Compound  Space group  Case  Functional  Remark  Result  experiment
ZrGeO₄  P4̄m2, No. 115  -  vdW-DF-cx  -  volume per atom 11 A^3/atom  ZrGeO4 (I41/a): volume = 10.41 Å³/atom (diffraction)
GeC  P3m1, No. 156  -4.5% biaxial strain parallel to (0001)  r2SCAN+D3(BJ)  -  lowest zone-center optical phonon frequency (negative if imaginary) 59.37 cm-1; mean clamped-ion dielectric constant 7.218; directionally averaged long-wavelength refractive index 2.687; Δn (ne − no) 0.167  -
CaNi2O4  I41/a  +1.2% biaxial strain in the (001) plane  GGA-PBEsol  -  unit cell dimension a 5.675 Å; lattice parameter c 9.391 Å; mass density 4.863 g cm⁻³; average nearest-neighbour interatomic distance 1.897 Å; shortest Ca–X distance (X in the first shell) 2.437 Å; maximum distance from Ca to its first-shell neighbors 2.437 Å  -
Ga6P4SbAs  Pm  -2.4% biaxial strain in the (001) plane  HSE06@PBE  -  calculated minimum vertical band gap 1.045 eV  -
NiAuMg₂  P4/mmm, No. 123  -  GGA-PBE  -  volume per atom 16 A^3/atom  -
Co₂ReGa  Fm3̄m, No. 225  -  GGA-PBEsol  -  bulk modulus B0 242 GPa  -
K₂NaCl₃  I4/mmm, No. 139  -2% biaxial strain parallel to (001)  PBE+D3(BJ)  -  volume per atom 27 A^3/atom  -
Cd₂AsCl  P3m1, No. 156  -  PET-OMAD-S+D3(BJ) (machine-learned potential)  without LO-TO splitting  highest phonon wavenumber at q = 0 (without LO–TO splitting) 226 cm-1  -